DFT results

Crystal, Space group, Theory, Theoretical VBM–CBM gap [eV], experiment
dirhodium trisulfide, "R-3, rhombohedral", HSE06, 0.74, "Rh2S3 (Pbcn): band gap = 0.8 eV (300 K, thermal activation)"
LaTcO2N, "Pnma, orthorhombic", HSE06, 1.30, -
BiScS2, C2/c, HSE06 with spin-orbit coupling, 0.00, -
Cu3AlO6, C2/m, r2SCAN, 0.00, -
SrSn2Sb2As4, P-3m1, r2SCAN, 0.00, -
monoclinic bismuth sesquioxide, -, DD-r²SCANH with spin-orbit coupling, 3.51, band gap = 2.8 eV (approximate)
ordered Zr0.5Ti0.5O2, "P2/c, monoclinic", HSE06, 4.38, "Zr0.5Ti0.5O2 (alloy, Pbcn): band gap = 3.65 eV (diffuse reflectance at room temperature)"
FeReF7, "C2/c, monoclinic", HSE06+D3, 0.97, -
Mg2Pd3Ti2O12, P-1, r²SCANh, 2.68, -
LiCa2Mn2P3, "Cmcm, orthorhombic", HSE06, 1.50, -
Zr2SnSe6, P-31m, HSE06, 0.47, -
CaBeO2, "I-42d, tetragonal", r2SCAN, 5.48, -
AuRuO2, "Cmc21, orthorhombic", r2SCAN, 0.00, -
Sr2ON2, "I41/amd, tetragonal", HSE06, 1.55, -
CaCuZnMnSe4, R3m, r2SCAN, 0.00, -
Cs2NiO3, "Cmcm, orthorhombic", HSE06, 1.82, -
BaCaPd2O5, "P21/m, monoclinic", r2SCAN, 0.15, -
CaMn3O4, "P21212, orthorhombic", r2SCAN, 1.34, -
MgSc2TiS6, "R-3, rhombohedral", HSE06, 1.81, -
Fe3GaO6, "R-3, rhombohedral", r²SCAN+U, 2.45, -
Ag2CdAt4, "I-42m, tetragonal", HSE06, 1.79, -
NiBSb2, P2/m, r²SCAN+rVV10, 0.00, -
CrNi2Ga2, "P2/m, monoclinic", r2SCAN, 0.00, -
ScSe2, C2/m, r2SCAN, 0.41, -